First-principles data

Task: estimate the HSE06 result for ZnBe2N2 [R-3m].
Answer: heat of formation -0.6 eV atom⁻¹

Q: What does r²SCAN give for tetragonal CeThN2BrCl [P4mm, No. 99]?
A: The heat of formation is -2.2 eV atom⁻¹.

Task: estimate the r2SCAN+rVV10 result for orthorhombic InBr [Cmcm, No. 63].
Answer: mean atomic volume 31 Å^3/atom
When it is measured, the volume is 32.67 Å³/atom (diffraction).

Task: estimate the r²SCAN result for tetragonal La2ThGe2 [P4/mbm, No. 127].
Answer: mean atomic volume 29 Å^3/atom

Q: What does PBE give for antiperovskite Ba3SnO(110) surface?
A: The surface formation energy is 0.4 J m⁻².

Q: What does r2SCAN+rVV10 give for orthorhombic Cs2TiO3 [Cmcm, No. 63]?
A: The electron DOS mass is 1.84 m0, the effective electron mass m_n* in the direction of lowest mass is 0.61 m0, the maximum directional electron effective mass is 4.86 m0, the energy separation to the next conduction band at the CBM is 0.81 eV, the hole DOS mass is 6.33 m0 and the lowest hole effective mass in any crystal direction is 6.73 m0.

Task: estimate the PBE+D3 result for tetragonal GaTiTaO6 [P42nm, No. 102].
Answer: heat of formation -2.6 eV atom⁻¹

Q: What does r2SCAN+rVV10 give for orthorhombic CsNO2(001) surface [Cmcm, No. 63]?
A: The surface formation energy is 0.3 J m⁻².

Q: What does r²SCAN give for the (111) surface of BaLu2NiO5 [P4/mbm] (no spin) (remark: may be polar)?
A: The surface formation energy is 1.6 J m⁻².

Task: estimate the r²SCAN result for tetragonal Th2Rh2Pb [P4/mbm, No. 127].
Answer: theoretical density 12.50 g cm⁻³, formation energy with respect to competing phases -29 meV per atom, cohesive energy E_c 5.99 eV atom⁻¹ and DOS at the Fermi level 0.62 per eV per atom

Task: estimate the r²SCAN result for SiO2: α-quartz with 1 B added, and 1 O and 1 Si removed, in charge state −1, structure c30c66.
Answer: energy relative to the starting structure -1.12 eV

Q: What does r²SCAN give for NiAs-type CoSb?
A: The theoretical density is 9.08 g cm⁻³.
As measured, it has a density of 8.8 g/cm³.

Task: estimate the r2SCAN+rVV10 result for rhombohedral CsCd [R-3m, No. 166].
Answer: barrier height for layer gliding 0.08 meV/Å² and interlayer sliding barrier (at the harder gap if there are two) 0.08 meV/Å²

Task: estimate the r²SCAN result for monoclinic Mg3Al2O6 [C2/m, No. 12].
Answer: theoretical density 3.65 g cm⁻³, formation energy with respect to competing phases 104 meV per atom and cohesive energy E_c 5.72 eV atom⁻¹

Task: estimate the r2SCAN+rVV10, against HSE06's band edges result for Ge on As's site in K2SiAs2 [Ibam].
Answer: E_C − E_D 1.71 eV, dopant acceptor level above the valence band maximum 0.99 eV and distance of the deepest charge transition level from the closer band edge 0.72 eV

Q: What does HSE06, with the vacuum from r2SCAN+rVV10 give for the (113) surface of CdCl2 [P4/nmm]?
A: The HSE06 ionization potential is 8.98 eV and the hybrid-functional (HSE06) electron affinity at the most stable facet is 5.82 eV.

Task: estimate the r²SCAN result for the (111) surface of Pd5GaP [P4/mmm].
Answer: surface formation energy 1.5 J m⁻²

Q: What does VASP (PBEsol) give for Be-doped AlAs (10^19.5 cm⁻³) grown at 550 °C with an anion share of 0.8?
A: The log₁₀ of the free-hole density n_h in cm⁻³ is 19.50, the acceptor energy level is 0.0578 eV and the dopant supersaturation is -0.0122 eV.

Task: estimate the PBE-D3(BJ) result for AlAsO4 of zeolite framework type ATO at a temperature of 330 K and a pressure of 8 bar.
Answer: framework energy relative to the quartz phase 10.9 kJ/mol per T

Q: What does HSE06 give for monoclinic Sr3Sn4Se7 [C2, No. 5]?
A: The calculated energy gap is 1.2 eV.

Q: What does r2SCAN+rVV10 give for tetragonal BaCaAs(001) surface [I4/mmm, No. 139]?
A: The WF is 1.7 eV.

Task: estimate the r2SCAN+rVV10 result for langbeinite-type Cs2Mg2Mo3O12.
Answer: mean atomic volume 17 Å^3/atom

Q: What does r2SCAN+rVV10 give for monoclinic PdNb2Se6 [C2/m, No. 12]?
A: The magnetic moment is 0.0 μ_B/atom.

Task: estimate the r2SCAN+rVV10 result for cubic YZrRh2 [Pm-3m, No. 221].
Answer: heat of formation -0.8 eV atom⁻¹

Q: What does r²SCAN give for hexagonal Cu3CdZnIn [P63mc, No. 186]?
A: The magnetic moment is 0.0 μ_B/atom.

Task: estimate the r2SCAN+rVV10 result for YPd3H [Pm-3m].
Answer: mean atomic volume 14 Å^3/atom

Task: estimate the r2SCAN+rVV10 result for LaLuSi [I4/mmm].
Answer: highest magnetic moment on any atom 0.27 Bohr magnetons, magnetization 0.13 T and absolute DOS spin polarization at E_F 36 %

Q: What does r²SCAN give for orthorhombic VCrB4 [Immm, No. 71] (remark: the magnetic order is undecided)?
A: The magnetic moment is 0.0 μ_B/atom.

Q: What does our DFT code (PBEsol) give for GaN: GaN with 2 N and 2 H added, in charge state +2, structure 8e333e?
A: The energy relative to the starting structure is -0.36 eV.

Task: estimate the r²SCAN result for tetragonal Cs2CdSiO4 [I-4, No. 82].
Answer: mean atomic volume 19 Å^3/atom

Q: What does VASP (PBEsol) give for Zn-doped GaSb (10^19.6 cm⁻³) grown at 700 °C with an anion share of 0.05?
A: The log₁₀ of the free-hole density n_h in cm⁻³ is 19.95, the log10 of the compensating charge concentration in cm⁻³ is 15.89, the log₁₀ of the solute saturation concentration in cm⁻³ is 20.57 and the dopant supersaturation is -0.457 eV.

Q: What does r2SCAN+rVV10 give for cubic BaSnO3(211) surface?
A: The surface formation energy is 1.6 J m⁻².